DFT results

Q: What does PET-MAD-S 1.6 (machine-learned potential) give for KLiPb2Cl6 (space group P4/mmm, no. 123)?
A: The lowest optical phonon at the zone centre (negative if imaginary) is -166.1 cm⁻¹.

Task: estimate the r2SCAN+D3(BJ) result for AlB7N8 (space group Cm, no. 8).
Answer: energy of formation -1.3 eV per atom

Task: estimate the MACE-MPA-0 (machine-learned potential) result for Hf2ZrNbO8 (space group Pmm2, no. 25).
Answer: lowest optical phonon at the zone centre (negative if imaginary) -57.16 cm⁻¹

Q: What does PBEsol+U give for Mn2Ta2O7 (space group Fd-3m, no. 227) (remark: not the ground state)?
A: The largest spin moment on one atom is 4.779 μB.

Task: estimate the r2SCAN result for SnSi3C2Ge2 (space group P3m1).
Answer: lowest optical phonon at the zone centre (negative if imaginary) 65.96 cm⁻¹

Q: What does PBE+U give for Eu3Co11C4 (space group P6/mmm)?
A: The lattice constant a is 5.186 Å and the lattice constant c is 9.296 Å.

Task: estimate the PBEsol result for Ga3AlN4 (space group C2/m, no. 12) (on the lattice of Sc3AlN4) (remark: doubtful: the gap is so narrow that the bands may be inverted).
Answer: mean electron mass 0.23 electron masses

Q: What does PW91 give for HfTiVN3 (space group P-3m1, no. 164) (P-3m1 order with 33% unlike pairs) (remark: doubtful: it includes the strain energy of another functional's geometry)?
A: The energy relative to the P3m1 order is -1.608 meV/atom.

Q: What does r2SCAN give for a freestanding sheet of WMoTe4 (remark: doubtful: it includes the strain energy of another functional's geometry)?
A: The energy of formation is -0.2 eV per atom.

Experimentally, TiFeO3 (R-3) has a volume of 10.53 Å³/atom (diffraction).
Q: What does SevenNet-l3i5 (machine-learned potential) give for lithium niobate-type TiFeO3 (remark: not the ground state)?
A: The volume is 11 Å³ per atom.

Experiment gives unstrained Fe0.5Ni0.5 (alloy, Fm-3m) a saturation moment per atom of 1.56 μB (single crystal, 300 K, disordered, volume magnetization).
Task: estimate the PBE result for NiFe (space group C2/m, no. 12) (+3% uniaxial strain along [010]).
Answer: net moment 1.6 μB per atom

Task: estimate the r2SCAN result for LiSbSe2 (space group Pmmn, no. 59).
Answer: volume 23 Å³ per atom

Q: What does LDA give for Cd2AsBr (space group P-6m2)?
A: The density of states within about 0.2 eV of the Fermi level is 0.277 states/eV per atom and the mean Fermi velocity is 4.788 10⁵ m/s.

Task: estimate the PBEsol result for AuSn4 (space group Ccce, no. 68) (on the lattice of PtSn4).
Answer: density of states within about 0.2 eV of the Fermi level 0.421 states/eV per atom

Q: What does r2SCAN give for SnCdSeTe (space group R3m, no. 160) (on the lattice of SnGeSeTe)?
A: The density of states within about 0.2 eV of the Fermi level is 0.078 states/eV per atom.

Q: What does HSE06@PBE give for HfSiC2 (space group P6_3mc, no. 186) (+3% uniaxial strain along [11-20], other dimensions held)?
A: The calculated smallest direct gap is 1.996 eV.

Task: estimate the BLYP result for VNbCB (space group R3m) (remark: doubtful: the average over energy may be far from the value at the Fermi level itself, and can even change the other way).
Answer: density of states within about 0.2 eV of the Fermi level 0.495 states/eV per atom

Task: estimate the PBE result for Na6MnSi3P (space group P6_3mc, no. 186).
Answer: net moment 0.0 μB per atom

Q: What does LDA give for WMo7 (space group P2/m, no. 10) (+1.2% biaxial strain in the (100) plane) (remark: doubtful)?
A: The energy relative to the unstrained cell is 5.542 meV/atom.

When KAsF6 (R-3m) is measured, the volume is 14.11 Å³/atom (diffraction).
Q: What does PBEsol give for KAsF6 (space group R-3)?
A: The volume is 17 Å³ per atom.

Task: estimate the LDA result for Cr3MnSi4 (space group R3, no. 146) (-0.8% biaxial strain in the (0001) plane) (remark: doubtful).
Answer: net moment 0.1 μB per atom

Q: What does r2SCAN+rVV10 give for PbSbAsO6 (space group P-31c, no. 163) (+2.4% biaxial strain in the (0001) plane)?
A: The calculated smallest direct gap is 2.411 eV.

Task: estimate the HSE06@PBE result for W2Mo2S3Se5 (space group P3m1, no. 156) (+0.8% biaxial strain in the (0001) plane).
Answer: calculated smallest direct gap 1.531 eV

Task: estimate the rev-vdW-DF2 result for AuScNI (space group R3m, no. 160).
Answer: density of states within about 0.2 eV of the Fermi level 0.037 states/eV per atom

Task: estimate the PBEsol result for Zn4Se3Te (space group P3m1, no. 156).
Answer: calculated band gap 0.5 eV

Q: What does rSCAN give for Bi2SbSe3 (space group P-3m1) (on the lattice of Bi2SbTe3) (remark: doubtful)?
A: The density of states at the Fermi level is 0.564 states/eV per atom.

Q: What does PBE give for TiMo3Al2C2 (space group P3m1, no. 156) (remark: doubtful: the k-mesh, or the interpolation on it, may be too coarse)?
A: The density of states within about 0.2 eV of the Fermi level is 0.373 states/eV per atom.

Q: What does r2SCAN give for TiZr2O6 (space group Immm, no. 71)?
A: The calculated smallest direct gap is 2.159 eV.

Task: estimate the PBE result for V2TaNbO8 (space group C2/m) (+1.5% uniaxial strain along [100]).
Answer: longest distance from Nb to its first shell of neighbours 2.017 Å and mean transverse strain -0.571 %

Task: estimate the PBEsol result for HZO (HfZrO4) (space group P-4m2, no. 115).
Answer: lattice constant a 3.569 Å, lattice constant c 5.154 Å, density 8.440 g/cm³, mean distance to the nearest neighbour 2.067 Å, shortest distance from O to its first shell of neighbours 2.062 Å and longest distance from O to its first shell of neighbours 2.073 Å

Q: What does WC give for cubic rhenium trioxide (remark: without LO-TO splitting)?
A: The top optical phonon is 738 cm⁻¹.

In the lab, InP (F-43m) shows a volume of 25.41 Å³/atom (diffraction).
Q: What does AM05 give for indium phosphide (InP)?
A: The volume is 26 Å³ per atom.